Calculated properties

A neutral In antisite on the Sb site (In_Sb) (site 3 of 5) in InSb5Te9 (P3m1, no. 156) (45-atom cell) was studied in r2SCAN meta-GGA, where its computed widest gap near the Fermi level equals 0.219 eV and its computed gap between filled and empty levels equals 0.219 eV.
A Pt-for-Sb substitution (Pt_Sb) (3-fold site) in stibnite (antimony trisulfide) (1 in 16) was studied in r2SCAN meta-GGA, where its computed widest gap near the Fermi level equals 1.143 eV and its computed gap between filled and empty levels equals 0.000 eV. As measured, undoped Sb2S3 (stibnite, orthorhombic, Pnma) has a band gap of 1.71 eV (powder, UV-vis reflectance).
Mo substituting for Re in Li5ReN4 (Pmmn) (1 in 4) was studied in HSE06 hybrid DFT, where its computed widest gap near the Fermi level equals 2.779 eV, its computed gap between filled and empty levels equals 1.134 eV, its net spin moment of the cell equals 1 μB and its largest spin moment on one atom equals 0.345 μB.
Na4Ca2Ge2ICl11 (P1, no. 1) (far pair) was studied in r2SCANh, where its computed widest gap near the Fermi level equals 4.329 eV and its computed gap between filled and empty levels equals 4.329 eV.
Within DD-r2SCANH, a Sn-for-Pb substitution (Sn_Pb) (next to 6 Se) in MgPb5S2Se4 (P-1, no. 2) (1 in 20) is found to have a computed widest gap near the Fermi level of 1.139 eV and a computed gap between filled and empty levels of 1.139 eV.
A Re substitutional on Sn in chalcopyrite CdSnP2 (sublattice concentration 1/10) was studied in HSE06 hybrid DFT, where its computed widest gap near the Fermi level equals 0.958 eV, its computed gap between filled and empty levels equals 0.958 eV, its net spin moment of the cell equals 1 μB and its largest spin moment on one atom equals 0.506 μB. In experiments on undoped CdSnP2 (chalcopyrite, I-42d), the band gap is 1.15 eV.
2H-barium nickelate was studied in DD-PBE0, where its computed widest gap near the Fermi level equals 3.249 eV and its computed gap between filled and empty levels equals 3.249 eV.
CaNi2P2O8 (R-3, no. 148) was studied in HSE06 hybrid DFT, where its computed widest gap near the Fermi level equals 5.643 eV, its computed gap between filled and empty levels equals 5.643 eV and its largest spin moment on one atom equals 1.757 μB.
Ge3N4 (I41/amd) was studied in DD-r2SCANH, where its computed widest gap near the Fermi level equals 3.699 eV and its computed gap between filled and empty levels equals 3.699 eV.
Within DD-RSH-CAM, Cd6Se5Te (Pmm2, no. 25) is found to have a computed widest gap near the Fermi level of 1.531 eV and a computed gap between filled and empty levels of 1.531 eV.
A neutral Cl antisite on the Se site (Cl_Se) in AsSeCl (C2/m, no. 12) (36-atom cell) was studied in HSE06+D3(BJ) (remark: doubtful: a missing or small moment may come from starting with too little spin, or none), where its computed widest gap near the Fermi level equals 1.596 eV and its computed gap between filled and empty levels equals 0.000 eV.
Within GGA-PBEsol, a Zn-for-In substitution (Zn_In) (site 2 of 2) in Rb4In2S5 (P-1, no. 2) (1 in 8) is found to have a computed widest gap near the Fermi level of 2.152 eV and a computed gap between filled and empty levels of 0.000 eV.
A Ni-for-Nb substitution (Ni_Nb) in fergusonite lanthanum niobate (1 in 4) was studied in DD-RSH-CAM (remark: doubtful), where its computed widest gap near the Fermi level equals 3.017 eV. Experimentally, LaNbO4 (C2/c) has an optical gap of 4.35 eV (from a fit that allows for excitons, at an unstated temperature, by diffuse reflectance, on a powder).
Sb substituting for Cd (site 1 of 2) in Cd2Hg3Zn3S8 (P-4) (1 in 4) was studied in GGA-PBEsol, where its computed widest gap near the Fermi level equals 0.578 eV and its computed gap between filled and empty levels equals 0.000 eV.
Within r2SCAN+rVV10+SOC, a Se-for-Si substitution (Se_Si) in Ca3SiO (Imma, no. 74) (1 in 6) is found to have a computed widest gap near the Fermi level of 0.425 eV and a computed gap between filled and empty levels of 0.000 eV. Experiment gives undoped Ca3SiO (Imma) a band gap of 0.87 eV (powder, diffuse reflectance).
A Sb-for-Al substitution (Sb_Al) in Rh2O3(II)-type alumina (1 in 16) was studied in HSE12s, where its computed widest gap near the Fermi level equals 4.729 eV and its computed gap between filled and empty levels equals 4.729 eV. In the lab, undoped Al2O3 (hR10, R-3c) shows a band gap of 8.7 eV (ceramic, >99% purity).